First-principles data

Formula & Symmetry & System & Theory & Work function Φ [eV] & experiment \\
\hline
TaAsP & - & (100) film, ~12 Å thick, indexed on the ordered crystal's axes, outermost As replaced by Si & RPBE & 4.5 & - \\
orthorhombic TaW & Cmmm, #65 & (100) surface, 8.0 Å thick layer & r2SCAN meta-GGA & 3.9 & - \\
MgSiN2 & R-3m & (10-10) surface, 6.5 Å film & DFT (PBEsol) & 4.7 & - \\
PdAuAl4 & R-3m & (11-20) surface, 4.2 Å film & DFT-LDA & 4.7 & - \\
trigonal NiCuIn & P3m1, #156 & (11-20) surface, 6.5 Å thick layer & DFT-LDA & 4.8 & - \\
LiFeAs & - & (100) film, thickness of about 8 Å, with substitution of the outermost Li by Ag & DFT-LDA & 4.8 & - \\
monoclinic RbAgHfTe$_3$ & P2$_1$/m, #11 & (010) surface, 6.3 Å thick layer & DFT (PBEsol) & 4.3 & - \\
IrNiSi$_2$ & - & (010) film, ~12 Å thick, indexed on the ordered crystal's axes, outermost Ir replaced by Pd & r2SCAN+rVV10 & 4.3 & - \\
Bi2Pd & I4/mmm & sheet, 4 layers & PBE+D3(BJ) & 3.8 & - \\
cubic AgPb & Pm-3m, #221 & (110) surface, 15.5 Å thick layer & r2SCAN meta-GGA & 4.1 & - \\
Nb & - & (110) surface, 7.0 Å thick layer & DFT (PBE) & 4.6 & work function 4.63 eV ((110) face) \\
trigonal PdNiAl$_3$ & P3m1, #156 & (11-20) surface, 8.1 Å thick layer & DFT-LDA & 4.8 & - \\
orthorhombic TiGe$_2$ & Immm, #71 & (010) surface, 7.0 Å thick layer & DFT (PBEsol) & 4.3 & - \\
trigonal NiTeSe & P3m1, #156 & (11-20) surface, 7.5 Å thick layer & r2SCAN meta-GGA & 4.8 & - \\
orthorhombic ordered Zr$_{0.5}$Ti$_{0.5}$Si & Pmc2$_1$, #26 & (010) surface, 10.3 Å thick layer & DFT (PBEsol) & 3.8 & - \\
orthorhombic TiNiSi$_2$ & Pmmn, #59 & (100) surface, 5.8 Å thick layer & DFT (PBEsol) & 4.6 & - \\